V4Co5Sb5 [I-4]; r2SCAN meta-GGA (remark: doubtful); effective mass of electrons 1.20 m_e
Ti4TaCrB4 [P3m1]; GAM (remark: doubtful: it includes the strain energy of another functional's geometry); formation enthalpy 0.18 eV/atom
Cs2RuCl5Br [I4mm], -1.5% uniaxial strain along [100]; r2SCAN meta-GGA; magnetic moment 0.22 Bohr magnetons per atom
AgInTe2 [Pna21]; GW (G₀W₀@HSE06); theoretical bandgap energy 0.97 eV [experiment: AgInTe2 (I-42d): band gap 1.03 eV]
In2GaPAs2 [I-4m2]; DFT-LDA; volume 24.9 A^3/atom
CsAs4N3O6 [P6/mmm]; r²SCAN+D3(BJ); theoretical bandgap energy 3.29 eV
C12H6S6 [C2/c]; r²SCAN+D3(BJ); volume 13.7 A^3/atom
TaAl8 [I4/mmm]; HSE06 hybrid DFT; N(E) within ~0.2 eV of EF 0.488 states/eV per atom
BeAg2GeTe3S [P1]; rSCAN; theoretical lowest direct band-gap energy E_dir 0.875 eV
GaAlSe2 [I4/mcm], +0.5% biaxial strain in the (001) plane; PET-MAD-S 1.6 (machine-learned potential); elastic strain energy 0.213 meV atom⁻¹; average in-plane stress (σxx + σyy)/2 (tensile > 0) 0.282 GPa
C5H5ClIP [P21/m]; r²SCAN+D3(BJ); volume 16.1 A^3/atom
Ni3Ag3Sn2 [P4mm]; DFT (PBEsol); N(E) within ~0.2 eV of EF 0.590 states/eV per atom
In4GaSb4As [I-4m2]; DFT (PBEsol); Voigt–Reuss–Hill shear modulus 22.38 GPa; E_Hill 57.81 GPa; single-crystal elastic constant C11 79.80 GPa; single-crystal elastic constant C12 23.15 GPa; single-crystal elastic constant C13 36.14 GPa; single-crystal elastic constant C33 65.54 GPa
Y3Si5N9O [Pbcm]; r2SCAN meta-GGA; formation enthalpy -1.77 eV/atom
B2 PdAl, +1.6% biaxial strain in the (001) plane; DFT-LDA; N(E) within ~0.2 eV of EF 0.315 states/eV per atom; Fermi velocity averaged over the Fermi surface 10.40 10⁵ m/s
BaCu2FeS4 [I-42m]; r2SCAN meta-GGA; N(E) within ~0.2 eV of EF 0.374 states/eV per atom; degree of spin polarisation around EF 78.58 %; maximum local spin moment 3.579 μB